Computed values

[r2SCAN] monoclinic LaYMo2Si2C in Cm: optical dielectric constant (real part, 633 nm) = 6.4, imaginary relative permittivity (2nk) at 633 nm = 20
[r2SCAN] triclinic CuMg2(PO4)2 in P-1: DOS effective mass md* of the conduction band = 15 m0, 300 K effective density of conduction-band states NC = 1.4e+21 cm^-3, separation between the lowest conduction band and the next one of the same spin = 3.38 eV, absolute energy difference between the majority- and minority-spin conduction band edges = 3.22 eV, effective mass of a hole (m*h) = 6.8 m0, valence band DOS mass = 6.4 m0
[r2SCAN+U] monoclinic Ca2CrSbO6 in P21/m: band-gap shift per unit pressure = 18.5 meV/GPa, computed hydrostatic deformation potential of the gap (dE_g/dlnV) = -3.20 eV, computed dE_g^dir/d ln V = -3.31 eV, d(log moment)/d(log volume) = 0.17, B = 173 GPa
[r2SCAN+rVV10] 4H-PbI2 in P63mc: cell volume per atom = 42 A^3/atom; vs expt.: volume = 41.84 Å³/atom (diffraction)
[r2SCAN+rVV10] triclinic C24H26Co in P-1: elastic constant C24 = -1.2 GPa, elastic constant C25 = -1.9 GPa, elastic constant C26 = -2.1 GPa, elastic constant C34 = -3.2 GPa, elastic constant C35 = -0.9 GPa, elastic constant C36 = 1.6 GPa
[r2SCAN+rVV10] Ba4LaSe5 in I4/mmm: bulk modulus B0 = 46 GPa
[r2SCAN] AgS2 in P2/c: first-neighbor distance r(S–S) = 2.04 angstrom, nearest-neighbour bond length d(Ag–S) = 2.44 angstrom
[r2SCAN+rVV10] hexagonal Ni3GeTe2 in P63/mmc: density of states at the Fermi energy including spin-orbit interaction = 0.57 per eV per atom
[r2SCAN+U] Co4Nb2O9 in P-3c1: mean Bader basin volume V_Bader of Co = 9.3 Å³, mean Bader basin volume V_Bader of Nb = 9.2 Å³, mean Bader basin volume V_Bader of O = 12.1 Å³
[r2SCAN+rVV10] tetragonal Rb4H2S in I41/amd: CBM effective mass = 2.60 m0
[r2SCAN] monoclinic tantalum vanadium iron antimonide TaVFe2Sb2 in Pm: DOS effective mass md* of the conduction band = 0.30 m0, 300 K effective density of conduction-band states NC = 4.1e+18 cm^-3, separation between the lowest conduction band and the next one of the same spin = 0.11 eV, absolute energy difference between the majority- and minority-spin conduction band edges = 0.60 eV, effective mass of a hole (m*h) = 1.1 m0, valence band DOS mass = 1.2 m0
[r2SCAN] orthorhombic Ti5Ge2As2 in Cmce: optical dielectric constant (real part, 633 nm) = 1.5, imaginary relative permittivity (2nk) at 633 nm = 15
[r2SCAN] tetragonal intermetallic Ba4IrAu in I4/mcm: reflectivity at 450 nm = 33 %, reflectivity at 550 nm = 34 %, reflectivity at 633 nm = 36 %, reflectivity at 650 nm = 38 %
[r2SCAN] hexagonal barium platinum indium oxide Ba3Pt2InO9 in P63/mmc: cell volume per atom = 14 A^3/atom
[r2SCAN] trigonal ordered Ba0.5Ca0.5ZnGa in P-3m1 (remark: metallic, and in good metals electrons carry most of the heat): electron thermal conductivity ke at room temperature (WF law) = 21 W/m·K, bulk-to-shear modulus ratio = 1.38, compressional wave velocity = 4.20 km/s, transverse speed of sound = 2.55 km/s, mean sound speed = 2.81 km/s, Debye temperature TD = 289 K, κph,min = 0.62 W/m·K
[r2SCAN] triclinic K2Al2O(PO4)2 in P-1: cell volume per atom = 15 A^3/atom
[r2SCAN] LaCo2SnN in Cmcm: number of 5s electrons per tin atom in filled states = 1.4, mean energy of the filled tin 5s states measured from the Fermi level = -8.14 eV, number of 5p electrons per tin atom in filled states = 3.0, mean energy of the filled tin 5p states measured from the Fermi level = -3.11 eV, number of 2p electrons per nitrogen atom in filled states = 4.0, mean energy of the filled nitrogen 2p states measured from the Fermi level = -4.86 eV
[HSE06] Li2LaPrO2Te2 in P4mm (remark: 4f levels left out): computed energy gap = 2.8 eV
[r2SCAN] orthorhombic TlAg6O8(NO3) in Fmm2: Tl-site Vzz = -0.69 ×10²¹ V/m², asymmetry parameter η of the Tl EFG tensor = 0.14, N-site Vzz = -0.98 ×10²¹ V/m², asymmetry parameter η of the N EFG tensor = 0.15, N NQCC (absolute value) = 0.482 MHz, highest pure quadrupole resonance frequency of nitrogen = 0.380 MHz
[r2SCAN+rVV10 shifted to the HSE06 gap] monoclinic ordered Rb2AuI0.5Br0.5 in P2/m: RI (λ = 589 nm, ⊥ ab plane) = 1.97, refractive index at 589 nm for light polarized along b = 2.00, na(589 nm) = 2.00
[r2SCAN] orthorhombic intermetallic Ti3Nb2Ir in Cmmm: mean Bader basin volume V_Bader of Ti = 10.9 Å³, mean Bader basin volume V_Bader of Nb = 20.7 Å³, mean Bader basin volume V_Bader of Ir = 24.1 Å³
[HSE06] MnMoN2 in Pbcm: computed energy gap = 1.2 eV
[r2SCAN] trigonal rubidium potassium copper fluoride Rb3KCu2F9 in P-3m1: magnetization M = 0.0 μB per atom
[r2SCAN+rVV10] Tl3La2CeSe6 in C2/m: electron effective mass along a direction 2° from [100] = 8.2 m0, electron effective mass me* along the b direction = 11 m0, electron effective mass me* at 2° from the (001) normal = 21 m0
[r2SCAN] orthorhombic strontium aluminum germanide Sr4Al3Ge in Pmm2: ωp = 2.31 eV, rms Fermi velocity ⟨v_F²⟩^(1/2) = 3.14 ×10⁵ m/s, figure of merit ρ0λ = 32.0 ×10⁻¹⁶ Ω m², smallest principal plasma frequency = 1.40 eV, plasma frequency along the direction where it is highest = 2.80 eV, figure of merit ρλ along the optimal transport axis = 24.0 ×10⁻¹⁶ Ω m²
[r2SCAN] tetragonal intermetallic YMo2Ga4 in I4/mmm: computed energy gap = 0.0 eV
[HSE06] MgMnTi(PO4)3 in Cc: maximum absolute local magnetic moment on Mn (atomic-sphere integration) = 3.27 Bohr magnetons
[r2SCAN] hexagonal intermetallic YPdBi in P63mc: reflectivity at 450 nm = 50 %, reflectivity at 550 nm = 49 %, reflectivity at 633 nm = 46 %, reflectivity at 650 nm = 46 %
[r2SCAN] CuAl4 in I4/m: Cu 3d partial density of states at the Fermi level per eV per Cu atom = 0.12, Al 3p partial density of states at the Fermi level per eV per Al atom = 0.24
[r2SCAN+rVV10] Ag3TaSe2S2 in Cmm2: VB1–VB2 splitting = 0.00 eV
[r2SCAN] monoclinic lanthanum palladium gold boride La2Pd6AuB in C2/m: unscreened Drude plasma frequency ħω_p = 2.81 eV, lowest principal unscreened plasma frequency = 2.65 eV, lowest volume plasmon energy Ep = 8.91 eV, quasi-static Q_LSPR (−ε1/ε2) at 633 nm = 0.05, total solar absorptance of an opaque surface = 46 %, daylight transmission at 10 nm thickness = 30 %
[r2SCAN shifted to the HSE06 gap] orthorhombic Y2O2S in Immm: long-wavelength refractive index = 2.02, ε∞ = 4.08, refractive index n (λ = 589 nm) = 2.08, optical anisotropy Δn in the long-wavelength limit = 0.187, double refraction for 589 nm light = 0.217, Abbe coefficient = 26; vs expt.: Y2O2S (P-3m1): refractive index = 2.15